DFT results

Formula & Symmetry & Case & measured & Method & Remark & Result \\
\hline
La2Rh & R-3m, rhombohedral & -2.4% biaxial strain in (0001), no Poisson relaxation & - & optB88-vdW & - & density of states within about 0.2 eV of the Fermi level 1.070 states/eV per atom; mean Fermi velocity 3.630 10⁵ m/s; energy relative to the unstrained cell 11.14 meV/atom; mean in-plane stress, positive in tension -2.440 GPa \\
Pd3B & P6322 & - & Pd3B (Pnma): volume 12.49 Å³/atom (diffraction) & vdW-DF-cx & - & volume 13 Å³ per atom \\
La3Fe2RuCo6 & C2/m, monoclinic & - & - & r2SCAN meta-GGA & - & density of states within about 0.4 eV of the Fermi level 0.859 states/eV per atom; spin polarisation near the Fermi level -40.10 %; highest zone-centre vibration of the computed cell 286.3 cm⁻¹; largest spin moment on one atom 2.739 μB; energy of mixing from LaRuCo2 and LaFeCo2 in the R-3m structure 3.142 meV/atom \\
Mg6SiAl & P4/mmm & - & - & PET-MAD-S 1.6 (machine-learned potential) & - & bulk modulus 49 GPa \\
ordered Ta0.75Nb0.25Pd2 & C2/m, monoclinic & - & - & mBEEF & - & density of states within about 0.4 eV of the Fermi level 0.570 states/eV per atom \\
Mg2HfZn6 & P6/mmm, hexagonal & - & - & SevenNet-l3i5 (machine-learned potential) & - & lowest optical phonon at the zone centre (negative if imaginary) 62.01 cm⁻¹ \\
Cu2SnTe3 & Imm2 & +1.6% biaxial strain in the (001) plane & - & DFT (PBEsol) & - & lowest optical phonon at the zone centre (negative if imaginary) 45.62 cm⁻¹ \\
gamma-TiCu & P4/nmm, tetragonal & +3% isotropic strain within the (110) plane & unstrained TiCu (P4/nmm): volume 14.22 Å³/atom (diffraction) & SevenNet-l3i5 (machine-learned potential) & - & volume 15 Å³ per atom \\
Co2FeSi & Fm-3m, cubic & +1.5% isotropic strain within the (001) plane & - & r2SCAN meta-GGA & without LO-TO splitting & highest zone-center phonon frequency 325 cm⁻¹ \\
CdSO4 (cadmium sulphate) & Cmcm, orthorhombic & lattice parameters set to MgSO4 values & - & HSE06 hybrid DFT & - & calculated band gap 6.0 eV \\
YPSe4 & P-1, triclinic & at p = 1.5 GPa & - & MACE-MPA-0+D3(BJ) (machine-learned potential) & - & volume 24 Å³ per atom \\
ScRhFeCd & I-4m2, tetragonal & - & - & r2SCAN meta-GGA & doubtful: it relaxed to a cell whose proportions differ from the given one's by over 8% & volume 16 Å³ per atom \\